trigonal Ga1 In1 Se1 Te1 (space group P3m1, No. 156)
functional: HSE06@PBE
calculated lowest direct band-gap energy E_dir: 0.833 eV

trigonal ordered Cd0.5Zn0.5O (space group P3m1, No. 156)
functional: HSE06
calculated lowest direct band-gap energy E_dir: 1.453 eV

monoclinic ordered Hf0.5Zr0.5Se2 (space group Pc, No. 7), +2% biaxial strain in the (010) plane
functional: r2SCAN+rVV10
calculated lowest direct band-gap energy E_dir: 1.276 eV

orthorhombic SiSe2
functional: HSE06@PBE
calculated lowest direct band-gap energy E_dir: 2.671 eV

rhombohedral Al1 Ga2 N3 (space group R3, No. 146), +2.4% biaxial strain in the (0001) plane, other dimensions held
functional: HSE06@PBE
calculated lowest direct band-gap energy E_dir: 3.252 eV
experimental value: Al1 Ga2 N3 (alloy, P63mc): band gap 4.09 eV (film, photoluminescence peak)

monoclinic Ca5 Cd1 O6 (space group Cm, No. 8)
functional: PBE0+D4
calculated lowest direct band-gap energy E_dir: 4.658 eV

trigonal Al4 S1 Se1 Te2 (space group P3m1, No. 156)
functional: LAK
calculated lowest direct band-gap energy E_dir: 2.127 eV

rhombohedral Al1 Bi1 O6 Sc2 (space group R3, No. 146), +2.25% shear strain between [11-20] and [0001]
functional: PBE
calculated lowest direct band-gap energy E_dir: 2.634 eV

tetragonal Al1 As2 B1 (space group P-4m2, No. 115)
functional: GW (G0W0@PBE)
calculated lowest direct band-gap energy E_dir: 1.379 eV

trigonal ordered Ti0.5Zr0.5S2 (space group P3m1, No. 156)
functional: HSE06
calculated lowest direct band-gap energy E_dir: 1.179 eV

orthorhombic Ge1 Hf1 O8 Si2 (space group Imm2, No. 44), -2% biaxial strain in the (001) plane
functional: GLLB-SC
calculated lowest direct band-gap energy E_dir: 5.235 eV

rock-salt CsCl (space group Fm-3m)
functional: HSE06
calculated lowest direct band-gap energy E_dir: 6.373 eV
experimental value: CsCl (CsCl type, Pm-3m): band gap 8.3 eV (mostly low-temperature values)

orthorhombic Li3 O4 Ta1 (space group Pmn2_1, No. 31)
functional: r²SCAN
calculated lowest direct band-gap energy E_dir: 6.248 eV
experimental value: Li3 O4 Ta1 (alloy, Fm-3m): smallest direct gap 4.95 eV (diffuse reflectance)

MoSi2-type OsAl2, -0.8% biaxial strain in the (001) plane
functional: PBEsol
calculated lowest direct band-gap energy E_dir: 1.286 eV

monoclinic Ge4 Hf1 O16 Si2 Sn1 (space group C2/m, No. 12), +4.5% shear strain between [001] and [010]
functional: HSE06@PBE
calculated lowest direct band-gap energy E_dir: 4.006 eV

rhombohedral Al1 As3 Ga2 (space group R3, No. 146)
functional: HSE06@PBE
calculated lowest direct band-gap energy E_dir: 1.165 eV